r2SCAN gives Fe2 Mn1 Ni4 Sb4 Ti1 (P4̄2m) a G of 56 GPa and a modulus of elasticity of 147 GPa.

As measured, Ir (Fm-3m) has a band gap of 0 eV (a metal, no gap). r2SCAN predicts that iridium (P3̄m1) has a theoretical electronic band gap of 0.00 eV.

r²SCAN+rVV10 predicts that SrIn2S4 (Pnma) has a G of 35 GPa and a modulus of elasticity of 90 GPa.

HSE06 predicts that B8 Ga23 N32 Ta1 (P1) has a ΔHf of -0.51 eV atom⁻¹.

r2SCAN gives N2 O2 Rb1 Sc1 Zr2 (P6₃mc) a volumetric mass density of 5.80 g/cm^3, an E_compound − E_competing phases of 80 meV atom⁻¹, an energy of cohesion of 6.32 eV atom⁻¹ and a DOS at EF of 0.07 per eV per atom.

r2SCAN gives the Ca7 Mg1 O16 Zn8 (101) surface (P1) a surface formation energy of 1.03 J/m^2.

r2SCAN gives In1 N5 Sc4 (I4/m) a ΔHf of -1.70 eV atom⁻¹.

r2SCAN gives Fe2 Mn8 V9 (R3) a V/N of 13.2 Å3/atom.

r2SCAN predicts that As1 Au1 Ca1 (P6₃/mmc) has a net magnetic moment μ of 0.00 μB/atom.

HSE06 gives O20 P3 V5 (P4̄) a V/N of 13.2 Å3/atom.

the free ion's multiplets predicts that Ge1 Te4 U1 (Cmc2₁) has a theoretical free-ion effective moment per f ion at room temperature of 3.7 μ_B.

a Pourbaix diagram (r²SCAN, with tabulated energies of ions and oxides) predicts that Au3 Lu3 Sb4 (I4̄3d) (pH: 7) has a ΔG_pbx (pH 7, 0 V) of 1.05 eV atom⁻¹, a dissolved plus gaseous atom fraction on an O- and H-free basis (pH = 7, E = 0 V) of 30 % and a V(O-containing solid products)/V(parent) at pH 7, E = 0 V of 0.0.